Calculated properties

Task: estimate the r2SCAN+rVV10 result for W3Se2Te4 (P-6m2, #187) (+1% biaxial strain in the (0001) plane).
Answer: calculated smallest direct gap 0.349 eV

Task: estimate the DFT (LDA) result for K2CdGeO4 (I-4, #82).
Answer: calculated smallest direct gap 2.374 eV

Task: estimate the DFT-HSE06 result for PdB2F8 (C2/m, #12) (remark: doubtful: a missing or small moment may come from starting with too little spin, or none).
Answer: calculated smallest direct gap 2.572 eV

Task: estimate the DFT (LDA) result for C3H6N8 (P-1, #2).
Answer: calculated smallest direct gap 4.034 eV

Task: estimate the HISS result for Mg2Cd5S5Se2 (R3m, #160).
Answer: calculated smallest direct gap 1.784 eV

Task: estimate the rVV10 result for CBr2Se4 (Pna2_1, #33) (-0.75% uniaxial strain along [010]) (remark: doubtful: it relaxed to a cell whose proportions differ from the given one's by over 8%).
Answer: calculated smallest direct gap 1.093 eV

Q: What does RS-DDH give for LiLa2AuO2Se2 (P-4m2, #115)?
A: The calculated smallest direct gap is 2.252 eV.

Q: What does mBJ give for C10H6Ga2F4N4 (C2/m, #12)?
A: The calculated smallest direct gap is 4.523 eV.

Task: estimate the RS-DDH result for CsHI2 (I4/mcm, #140) (-1.5% uniaxial strain along [100], other dimensions held).
Answer: calculated smallest direct gap 5.957 eV

Q: What does MS0 give for Lu2Zr2S7 (Fd-3m)?
A: The calculated smallest direct gap is 0.853 eV.

Task: estimate the DFT-r2SCAN result for K2SI3Br3 (Fmm2, #42) (+1.6% biaxial strain in the (001) plane).
Answer: calculated smallest direct gap 1.154 eV

Q: What does DFT-PBEsol give for K2CAs2 (C2/m, #12)?
A: The calculated smallest direct gap is 1.476 eV.

In the lab, unstrained Se (P3221) shows a smallest direct gap of 1.95 eV (at an unstated temperature).
Task: estimate the LC-ωPBE result for Se (selenium) (C2/c, #15) (-0.5% biaxial strain in the (001) plane).
Answer: calculated smallest direct gap 6.782 eV

Experiment gives Ne (Fm-3m) a band gap of 21.58 eV (at an unstated temperature, by optical transmission, on a film).
Q: What does HSE06+D3 give for Ne (neon) (Fm-3m, #225)?
A: The calculated smallest direct gap is 14.71 eV.

Q: What does AM05 give for monoclinic AlNbO4 (C2/m) (+1.6% uniaxial strain along [010])?
A: The calculated smallest direct gap is 3.691 eV.

Task: estimate the DD-RSH-CAM result for C5H10N10O2 (P-1, #2).
Answer: calculated smallest direct gap 7.286 eV